Simulation summary

We ran DFT-r2SCAN on K3BiSe4 (Pnma) and found that its average volume per atom is 35.4 Å³ per atom.

We ran DFT-r2SCAN on LiZnGe3N5 (P21) and found that its average volume per atom is 11.2 Å³ per atom.

We ran r2SCAN+D4 on BiAsSe3 (C2/m) and found that its average volume per atom is 27.2 Å³ per atom.

We ran DFT-HSE06 on chalcopyrite CdSiAs2 and found that its average volume per atom is 24.0 Å³ per atom.

When Cs2InGaF6 (Fm-3m) is calculated with DFT-r2SCAN, the average volume per atom is 18.9 Å³ per atom.

When half-Heusler TiFeSb is calculated with DFT-r2SCAN, the average volume per atom is 18.0 Å³ per atom.

We ran r2SCAN+U on NiMnAl4O9 (Cc) and found that its average volume per atom is 8.8 Å³ per atom.

We ran DFT-r2SCAN on ZnBeO2 (I-42d) and found that its average volume per atom is 9.0 Å³ per atom.

We ran DFT-r2SCAN on LiBeSb (P63mc) and found that its average volume per atom is 16.9 Å³ per atom. In the lab, it shows a volume of 16.78 Å³/atom (diffraction).

When WB2S4 (P3m1) is calculated with r2SCAN+rVV10, the average volume per atom is 15.6 Å³ per atom.

When VSbO5 (P41212) is calculated with r2SCAN+U, the average volume per atom is 15.5 Å³ per atom.

We ran DFT-r2SCAN on Zr4SiN2 (Cmcm) and found that its average volume per atom is 15.4 Å³ per atom.

When Mg11Ti3O14 (R3) is calculated with DFT-r2SCAN, the average volume per atom is 9.5 Å³ per atom.

We ran DFT-r2SCAN on Bi2O3 (C2) and found that its average volume per atom is 18.2 Å³ per atom. Experimentally, Bi2O3 (P-421c) has a volume of 16.91 Å³/atom (diffraction).

We ran DFT-r2SCAN on GeRu3Te2 (P63/mmc) and found that its average volume per atom is 21.1 Å³ per atom.

We ran DFT-r2SCAN on Mg3NF3 (Pm-3m) and found that its average volume per atom is 10.6 Å³ per atom. In the lab, it shows a volume of 10.71 Å³/atom (diffraction).